Simulation summary

Ti4IrZn3 (space group Pmmm)
functional: optB88-vdW
theoretical bandgap energy: 0.0 eV

cubic Ti-Mn-Ga compound TiMn$_{2}$Ga (space group Fm$\bar{3}$m, no. 225), at the lattice parameters of TiRu$_{2}$Ga
functional: LDA (VWN)
remark: doubtful
theoretical bandgap energy: 0.0 eV

monoclinic Ag$_{10}$Te$_{4}$SeS (space group C2, no. 5), pressure: 1.5 GPa
functional: DFT-PBEsol
V/N: 23 Å³/atom

TaIrO4 (space group Pmn21)
functional: MACE-MPA-0 (machine-learned potential)
min. optical phonon freq. at Γ (imag. as negative): 41.32 cm^-1

YGeTaO6 (space group P42nm)
functional: DFT-r2SCAN
ΔH$_{f}$: -2.9 eV/atom

trigonal IrTeBr (space group P3m1, no. 156)
functional: vdW-DF2
bulk elastic modulus: 30 GPa

Ti5In (space group Cmmm)
functional: WC
near-Fermi-level density of states (DOS, window half-width ≈ 0.2 eV): 1.398 states/eV per atom

monoclinic thallium gold cadmium sulfide TlAuCdS$_{2}$ (space group P2/c, no. 13)
functional: DFT-PBEsol
theoretical density: 7.764 g/cm³
mean distance to the closest neighbouring atom: 2.529 angstrom
unit-cell edge length a: 6.596 angstrom
cell length b: 5.457 angstrom
c: 7.132 angstrom
lattice angle β of the conventional cell: 105.7 deg

tetragonal BaVSe$_{2}$H (space group P4/mmm, no. 123)
functional: DFT-PBEsol
remark: not the ground state
net magnetic moment μ: 0.0 Bohr magnetons per atom

tetragonal Mn-Pd-Ni compound MnPd$_{3}$Ni$_{4}$ (space group I4/mmm, no. 139)
functional: DFT-PBEsol
transverse elastic wave velocity in the polycrystal: 2.927 km s⁻¹
Debye temperature from elastic constants: 421.5 K

monoclinic Sb$_{6}$S$_{2}$Te$_{7}$ (space group C2/m, no. 12)
functional: MACE-MPA-0+D3(BJ) (machine-learned potential)
bulk elastic modulus: 35 GPa

cubic Hf-Ir compound Hf$_{3}$Ir (space group Pm$\bar{3}$n, no. 223)
functional: DFT-PBEsol
remark: without LO-TO splitting
highest-frequency Γ mode without LO–TO splitting: 215 cm^-1

monoclinic C$_{10}$H$_{10}$Cl$_{4}$N$_{2}$Pt (space group C2/m, no. 12), pressure: 6 GPa
functional: rVV10
remark: without LO-TO splitting
highest-frequency Γ mode without LO–TO splitting: 3198 cm^-1

cubic strontium ruthenium aluminum oxide Sr$_{2}$RuAlO$_{6}$ (space group Fm$\bar{3}$m, no. 225)
functional: BEEF-vdW
remark: not the ground state
ΔH$_{f}$: -2.4 eV/atom

triclinic C$_{10}$H$_{6}$Cl$_{2}$N$_{2}$S$_{2}$ (space group P$\bar{1}$, no. 2), pressure: 4 GPa
functional: HSE06+D3
d$_{max}$ from N to its first coordination shell: 1.371 angstrom
volume change: -18.45 %

orthorhombic hafnium titanium gallium oxide HfTi$_{5}$Ga$_{2}$O$_{2}$ (space group Amm2, no. 38)
functional: PBEsol+DMFT
theoretical bandgap energy: 0.0 eV

chalcopyrite AgGaS2 (space group I-42d), +2.4% biaxial strain in the (100) plane
functional: DFT-r2SCAN
V/N: 22 Å³/atom
measured: unstrained AgGaS2 (I-42d): volume = 21.30 Å³/atom (diffraction)

hexagonal FeN$_{3}$O$_{3}$Br (space group P6$_{3}$mc, no. 186)
functional: DFT (LDA)
V/N: 16 Å³/atom

Ba2IrScO6 (space group P4/mmm), P4/mmm order with 67% unlike pairs
functional: TM
remark: doubtful: the run may have ended in a false, metastable or unconverged electronic or spin state
net magnetic moment μ: 0.0 Bohr magnetons per atom

hexagonal Y$_{3}$PdNiCuSi$_{3}$ (space group P$\bar{6}$, no. 174), biaxially strained by -2.4% in the (0001) plane
functional: CHGNet 0.3.0 (machine-learned potential)
energy relative to the unstrained structure: 7.014 meV/atom
mean in-plane stress (negative in compression): -2.152 GPa

V5Te4 (space group I4/m), at 3 GPa
functional: DFT-r2SCAN
remark: doubtful
V/N: 22 Å³/atom

rhombohedral Pd$_{6}$Te$_{5}$S (space group R32, no. 155)
functional: SevenNet-0 (machine-learned potential)
remark: doubtful: it relaxed to a cell whose proportions differ from the given one's by over 8%
ΔH$_{f}$: -0.3 eV/atom

orthorhombic zirconium titanium selenide Zr$_{3}$TiSe$_{8}$ (space group Cmmm, no. 65), uniaxially strained by -1.5% along [010]
functional: DFT-HSE06
theoretical minimum direct energy gap: 0.510 eV
energy relative to the unstrained structure: 2.559 meV/atom
σ$_{uniaxial}$ (tensile > 0): -2.056 GPa

trigonal Li$_{2}$Ta$_{2}$SeTe$_{3}$ (space group P3m1, no. 156), pressure: 4 GPa
functional: DFT-PBEsol
bulk elastic modulus: 80 GPa

orthorhombic zinc silicide ZnSi$_{5}$ (space group Cmmm, no. 65)
functional: DFT-HSE06
remark: doubtful: it includes the strain energy of another functional's geometry
ΔH$_{f}$: 0.6 eV/atom

tetragonal Nb-Sn compound NbSn (space group I4/mmm, no. 139)
functional: DFT-r2SCAN
ΔH$_{f}$: -0.1 eV/atom

GeAsS3 (space group C2/m)
functional: r2SCAN+rVV10
optical absorption threshold at 10 per micron: 2.221 eV
reflectance at 589 nm: 36.76 %
n at 589 nm: 4.073
n at 193 nm: 1.542
imaginary part of the refractive index at 193 nm: 1.683
measured: GeAsS3 (amorphous): refractive index = 2.3 (at 632.8 nm, after light exposure, film under 100 nm thick, spectrophotometry)

tetragonal lanthanum platinum gallium nitride LaPtGaN (space group P4/nmm, no. 129), uniaxially strained by -1.2% along [100]
functional: WC
near-Fermi-level density of states (DOS, window half-width ≈ 0.2 eV): 0.329 states/eV per atom

tetragonal zirconium telluride Zr$_{5}$Te$_{4}$ (space group I4/m, no. 87), biaxially strained by +1.6% in the (001) plane
functional: vdW-DF-C09
near-Fermi-level density of states (DOS, window half-width ≈ 0.2 eV): 0.662 states/eV per atom

Pb2ScBiO6 (space group Fm-3m), on the lattice of Pb2ScNbO6
functional: DFT-PBEsol
theoretical minimum direct energy gap: 2.314 eV

tetragonal W$_{2}$Fe$_{6}$SiGe$_{3}$ (space group I4mm, no. 107), biaxially strained by +2.4% in the (001) plane
functional: DFT-r2SCAN
V/N: 12 Å³/atom

monoclinic RbAsI$_{4}$O$_{12}$ (space group C2, no. 5)
functional: DFT-HSE06
V/N: 18 Å³/atom